Computed values

With GGA-PBEsol, we obtain for Au$_2$Ge in P6$_3$/mmc a mass density of 14.69 g/cm³, an average nearest-neighbor distance of 2.728 Å, a cell parameter a of 4.650 Å, a unit-cell edge length c of 5.631 Å and a ⟨d$_{NN}$⟩ (Ge site, 11-fold coordination) of 2.898 Å.
Calculations on Ti$_2$CSi in Pmc2$_1$ with r2SCAN meta-GGA yield a cell parameter a of 3.179 Å, a unit-cell edge length b of 4.707 Å, a unit-cell edge length c of 6.317 Å, a mass density of 4.773 g/cm³ and an average nearest-neighbor distance of 2.199 Å.
With CHGNet 0.3.0 (machine-learned potential), we obtain for GeSi$_2$O$_6$ in C2 ((001) biaxial strain, ε = -4.5%) a strain-induced change in total energy of 10.90 meV/atom and a ⟨σ$_∥$⟩ (tension positive) of -2.897 GPa.
Calculations on B2 RuAl in Pm-3m (+3% biaxial strain in the (001) plane) with GGA-PBE yield an atomic volume of 14 Å^3/atom. When unstrained RuAl (Pm-3m) is measured, the volume is 13.39 Å³/atom (diffraction).